According to DFT-r2SCAN, K2ZnSiSe4 (I-42m) has a ΔE_f of -1.0 eV/atom.

At the r2SCAN+rVV10 level, NaLaMgH6 (P3) shows a calculated E_g of 3.4 eV.

At the DFT-HSE06 level, ThCu2P2 (P-3m1) shows a calculated E_g of 0.3 eV.

According to PBE, from the Fermi surface, Pa2Ga (I4/mcm) has a directionally averaged Drude plasma energy of 3.54 eV.

At the PBEsol with the coupling to phonons level, ThIrP (P3m1) shows an electronic heat capacity coefficient γ_el of 4.93 mJ/(mol K²).

According to DFT-r2SCAN, Th3P4-type Nd3Te4 has a ρ_calc of 7.16 g cm⁻³, an energy relative to the most stable decomposition products of 57 meV/atom and a density of states at the Fermi level of 0.70 per eV per atom. In the lab, it shows a density of 7.41 g/cm³ (cubic, theoretical density).

At the DFT-r2SCAN level, MgSb2O4 (P42/mbc) shows a hole effective mass in the heaviest direction of 2.43 m_0, a splitting between the top two valence bands at the VBM of 0.00 eV, a smallest vertical gap to the next band up among states near the conduction band edge of 0.14 eV, a minimum VB1–VB2 splitting over states near the VBM of 0.00 eV, an energy separation between the CBM and the opposite-spin conduction band edge of 0.00 eV and an energy separation between the VBM and the opposite-spin valence band edge of 0.00 eV.

At the DFT-r2SCAN level, Bi2Be2O5 (C2/c) shows a high-frequency dielectric constant of 5.47, a frequency of the lowest Γ-point optical mode of -39 cm⁻¹ and a highest Γ-point phonon frequency including LO–TO splitting of 898 cm⁻¹.

At the DFT-PBEsol level, SrPb5Sn2 (I4/mmm) shows a ΔE_f of -0.2 eV/atom.

At the DFT-r2SCAN level, AlTh2SiN5 (Ima2) shows a magnetic moment per atom of 0.0 Bohr magnetons per atom.

At the DFT-HSE06 level, Ba7HfSn6O21 (R-3m) shows a calculated electronic band gap E_g with SOC included of 3.06 eV, a ρ_calc of 7.37 g cm⁻³ and an energy relative to the most stable decomposition products of -1 meV/atom.

According to PBE, for the best-conducting or the mean polarisation, SrPtN (P4/mmm) (wavelength: 633, thickness: 10) has a ħω_p of the lowest plasmon (most conductive polarisation or polarisation average) of 3.70 eV and a photon energy at which the interband ε_2 reaches 1 for the best-conducting or the mean polarization of 0.72 eV.

At the DFT-r2SCAN level, ThCuPO (R-3m) (temperature: 300) shows a r2SCAN Boltzmann-transport lattice thermal conductivity κ_l along the best-conducting direction at 300 K of 7.84 W m⁻¹ K⁻¹, an average lattice thermal conductivity κ_L at 300 K without isotope scattering (Boltzmann transport equation, r2SCAN) of 6.65 W m⁻¹ K⁻¹, a four-phonon scattering fraction for heat-carrying modes at 300 K from the Boltzmann transport equation with r2SCAN of 17 % and a MFP below which phonons contribute 50% of κ_lat at 300 K (r²SCAN, BTE) of 34.7 nm.

At the DFT-r2SCAN level, Sr2BiNbO6 (R3) shows a calculated E_g of 3.8 eV.

According to PBEsol, harmonic, HfAuAl (P-62m) (element: Au) has a lowest Γ-point optical phonon frequency (PBEsol, negative if imaginary) of 77 cm⁻¹, a PBEsol wavenumber of the highest mode at q = 0 with no LO-TO correction of 337 cm⁻¹, a lowest cell-doubling zone-boundary phonon frequency from PBEsol (imaginary frequencies given as negative) of 51 cm⁻¹, a GGA-PBEsol frequency of the leading phonon instability (negative, 0 if absent) of 0 cm⁻¹, an ω_max (PBEsol phonons) of 348 cm⁻¹ and a mean vibrational frequency calculated with the PBEsol functional of 158 cm⁻¹.

According to r2SCAN+rVV10, K3Cu3P2 (R-3m) has an atomic volume of 23 Å^3/atom. When K3Cu3P2 (R-3m) is measured, the volume is 23.53 Å³/atom (diffraction).